Calculated properties

We ran r2SCAN+rVV10 on monoclinic VTeS [C2/m, #12] and found that its ρ$_{calc}$ is 5.37 g/cm3, its energy above the convex hull of competing phases is 105 meV/atom, its cohesive energy is 4.31 eV/atom and its DOS at the Fermi level is 0.40 per eV per atom.
When a (170) slab of orthorhombic Ni$_{2}$LaGeH [Cmcm, #63] (no spin) is calculated with r2SCAN (remark: perhaps lowered by a distortion), the γ$_{surf}$ is 1.12 J m⁻².
When monoclinic TiFeLi$_{2}$O$_{4}$ [Cm, #8] is calculated with HSE06, the site magnetic moment (max.) is 3.39 μB, the volume magnetization μ$_{0M}$ is 0.00 T and the energy by which FM order is favored over the best competing order is -128 meV per magnetic atom.
We ran r2SCAN on monoclinic La$_{3}$Ge$_{2}$Si$_{2}$ [C2/m, #12] and found that its magnetization M is 0.00 μB/atom.
When a (001) slab of B11 AgTi is calculated with r2SCAN, the E$_{vac}$ − E$_{F}$ is 3.62 eV.
We ran HSE06 on Sc2MoO6 [P42/mnm] and found that its calculated min. direct gap is 3.08 eV.
Experiment gives SrO2 (I4/mmm) a volume of 13.76 Å³/atom (diffraction). We ran r2SCANh on orthorhombic strontium dioxide (SrO$_{2}$) [Immm, #71] and found that its V/N is 15.1 A^3/atom.
When trigonal Al$_{2}$NbTi$_{3}$ [P$\bar{3}$m1, #164] is calculated with r2SCAN (remark: the magnetic order is undecided), the site magnetic moment (max.) is 0.08 μB, the volume magnetization μ$_{0M}$ is 0.01 T, the magnitude of the spin polarisation of the Fermi-level density of states is 9 % and the energy by which FM order is favored over the best competing order is 0.0 meV per magnetic atom.
We ran the RPA on formation and cohesion (on r2SCAN's orbitals) on ScTiO [P4/nmm] (remark: from hcp Ti) and found that its formation energy from exact exchange plus RPA correlation (EXX+RPA) is -2.04 eV/atom.
When La2TiN3 [C2/c] is calculated with r2SCAN, the V/N is 16.1 A^3/atom.
Experiment gives SrO (Fm-3m) a formation enthalpy of -592 kJ/mol (298 K, Kubaschewski thermochemical tables) and a cohesive energy of 247 kcal/mol (298 K). We ran the RPA on formation and cohesion (on r2SCAN's orbitals) on rocksalt strontium monoxide and found that its formation energy from exact exchange plus RPA correlation (EXX+RPA) is -3.04 eV/atom and its atomisation energy per atom within the random phase approximation (RPA) is 5.03 eV/atom.
We ran a photovoltaic cell's simulation (drift-diffusion, with HSE06's gap and AMSET on r2SCAN's bands) on orthorhombic RbGe$_{3}$As$_{3}$ [Pnma, #62] and found that its PCE under a 450 nm laser is 23.29 %, its FF (laser, λ = 450 nm) is 80 %, its zero-bias spectral responsivity (SR) at a laser wavelength of 450 nm is 363 mA/W and its Voc (450 nm laser) is 0.80 V.